Calculated properties

Bi$_{6}$CoZr$_{10}$ in P$\bar{3}$1m | r²SCAN | density of states at the Fermi level with spin-orbit coupling 0.81 per eV per atom
PaSc$_{2}$Tl$_{3}$S$_{6}$ in C2/m | r2SCAN+rVV10 | nearest-neighbour Sc–S distance 2.60 Å | nearest-neighbour Pa–S distance 2.71 Å | nearest-neighbour Tl–S distance 3.27 Å
Ga$_{2}$AgPtCa in P4/nmm | r²SCAN | EFG V$_{zz}$ (Ca) 1.99 ×10²¹ V/m² | (V$_{xx}$ − V$_{yy}$)/V$_{zz}$ at the Ca site 0.00 | magnitude of e²qQ/h at the Ca site 1.96 MHz | highest NQR transition frequency for Ca 0.420 MHz | EFG V$_{zz}$ (Ag) 1.27 ×10²¹ V/m² | (V$_{xx}$ − V$_{yy}$)/V$_{zz}$ at the Ag site 0.00
ZrSrN$_{2}$ in P4/nmm | r²SCAN | formation energy from the elements -1.6 eV per atom
InAg$_{2}$YO$_{4}$ in P$\bar{3}$m1 | HSE06 | calculated band gap 2.1 eV
Sr2LaIrO6 in P21/c | r²SCAN | occupation n_5d per La atom 1.3 | occupied La 5d band centre relative to E$_{F}$ -3.86 eV | occupation n_4f per La atom 0.3 | occupied La 4f band centre relative to E$_{F}$ -2.86 eV | occupation n_5d per Ir atom 6.3 | occupied Ir 5d band centre relative to E$_{F}$ -4.58 eV
NbFeSe$_{3}$ in P2$_{1}$/m | r2SCAN+rVV10 | ρλ along the worst axis 702 ×10⁻¹⁶ Ω m²
Sc4CoAu in C2/c | r²SCAN | ε″ (interband, 3 eV) 15 | ε″ (interband, 5 eV) 6.2
Ru$_{2}$Ta$_{2}$Zr in Cmcm | r²SCAN | colour parameter L* 79 | CIE a* -1 | colour coordinate b* -2 | C* 2
AlZn$_{4}$Zr$_{5}$ in P4/mmm | r²SCAN | formation energy from the elements -0.3 eV per atom
RuKAsO$_{6}$ in P312, 99Ru nuclear gamma resonance (NGR) spectrum | r²SCAN | isomer shift (IS) at the Ru site relative to Ru metal 0.29 mm/s | ruthenium nuclear quadrupole coupling e²Qq -3.02 mm/s | EFG V$_{zz}$ (Ru) -39.0 ×10²¹ V/m² | (V$_{xx}$ − V$_{yy}$)/V$_{zz}$ at the Ru site 0.00
SnPd$_{4}$Zr in Cmmm | r²SCAN | density of states at the Fermi level with spin-orbit coupling 0.42 per eV per atom
Ba$_{6}$S$_{5}$I in C2/m | r2SCAN+rVV10 | formation energy from the elements -2.3 eV per atom
Ag5SnSe5 in C2/m | r²SCAN | mean Ag Bader volume 21.5 Å3 | mean Sn Bader volume 17.7 Å3 | mean Se Bader volume 24.8 Å3
ZnRhNiFe in F$\bar{4}$3m | r²SCAN (remark: elastically unstable) | mass per unit volume 9.38 g/cm3
In$_{2}$PbI$_{2}$Cl$_{2}$ in C2/m | r2SCAN + spin-orbit coupling | spin splitting of the valence band 0.00 meV | linear spin-splitting coefficient for holes 0.00 eV Å | conduction-band spin splitting 0.00 meV | conduction-band spin-splitting coefficient α 0.00 eV Å
RhMgSrBa in R3m | r2SCAN+rVV10 | unscreened Drude plasma energy 2.72 eV | lowest bulk plasmon energy 6.25 eV | −Re(ε)/Im(ε) at a wavelength of 633 nm 0.23 | solar energy absorption of an opaque layer 46 % | visible light transmission (VLT) through a 10 nm film 38 % | width of the hyperbolic region 0.00 eV
Au$_{4}$SrGe$_{2}$ in C2/m | r²SCAN | EFG V$_{zz}$ (Sr) 2.71 ×10²¹ V/m² | (V$_{xx}$ − V$_{yy}$)/V$_{zz}$ at the Sr site 0.89 | magnitude of e²qQ/h at the Sr site 20.0 MHz | highest NQR transition frequency for Sr 3.10 MHz | EFG V$_{zz}$ (Ge) 6.36 ×10²¹ V/m² | (V$_{xx}$ − V$_{yy}$)/V$_{zz}$ at the Ge site 0.27
In$_{4}$Pt$_{4}$La$_{3}$ in Immm | r²SCAN | colour parameter L* 74 | CIE a* 0.00 | colour coordinate b* -4 | C* 4
K2FePuO6 in Fm-3m | r2SCAN+U | Fe-site μ$_{spin}$ magnitude (incl. SOC) 3.91 μ_B | Pu-site μ$_{spin}$ magnitude (incl. SOC) 1.47 μ_B | total spin magnetization with SOC 5.93 μB per formula unit
Fe$_{2}$CuCsBr$_{8}$ in C2/m | r2SCAN+U+rVV10 | electron effective mass m* 3.80 m_0
Ag2Se in Cmcm | r²SCAN | real part of the dielectric function at 633 nm 12 | dielectric loss factor ε″ at 633 nm wavelength 9.5
Al$_{2}$Ca$_{3}$Ge$_{3}$ in Pnma | r²SCAN | elastic shear modulus 44.2 GPa | elastic modulus 105 GPa | Poisson ratio 0.18 | mass per unit volume 3.57 g/cm3 | bulk modulus −V(∂P/∂V) 54.5 GPa | universal anisotropy index A^U 0.16
PbTh$_{2}$C in R$\bar{3}$m | r²SCAN | mean interband ε″ (800–2500 nm) 23
TaSnBiO$_{6}$ in P$\bar{3}$1c | r²SCAN | bulk modulus B$_{0}$ 146 GPa
Zr$_{4}$C$_{2}$SbSe in P$\bar{6}$m2 | r²SCAN | ε″ (interband, 3 eV) 10 | ε″ (interband, 5 eV) 11
C$_{8}$H$_{4}$O$_{4}$Zn in P2$_{1}$/c | r2SCAN+rVV10 | EFG V$_{zz}$ (Zn) -4.21 ×10²¹ V/m² | (V$_{xx}$ − V$_{yy}$)/V$_{zz}$ at the Zn site 0.59 | magnitude of e²qQ/h at the Zn site 12.4 MHz | highest NQR transition frequency for Zn 3.51 MHz
MoV$_{2}$Zr in Immm | r²SCAN | magnitude of e²qQ/h at the V site 0.591 MHz | highest NQR transition frequency for V 0.126 MHz | EFG V$_{zz}$ (Mo) -3.96 ×10²¹ V/m² | (V$_{xx}$ − V$_{yy}$)/V$_{zz}$ at the Mo site 0.27 | magnitude of e²qQ/h at the Mo site 2.11 MHz | highest NQR transition frequency for Mo 0.623 MHz
Cr$_{2}$CaBa$_{2}$O$_{6}$ in I4/mmm | r2SCAN+U | mean atomic spin moment of chromium including its induced spin density 3 μ_B
Cs2CdSiSe4 in Fddd | r2SCAN+rVV10 | E$_{hull}$ 27 meV atom⁻¹ | cohesive energy per atom 3.36 eV per atom | mass per unit volume 4.34 g/cm3
V4Ru3Ir in Pmmm | r²SCAN | ε″ (interband, 0.5 eV) 56 | ε″ (interband, 0.75 eV) 35 | ε″ (interband, 1 eV) 30 | ε″ (interband, 1.25 eV) 31 | ε″ (interband, 1.5 eV) 30 | ε″ (interband, 2 eV) 31
Nb$_{2}$Rb$_{3}$AsSe$_{11}$ in Cc | r2SCAN+rVV10 | atomic volume 29 Å3/atom; vs experimental value: volume = 29.12 Å³/atom (diffraction)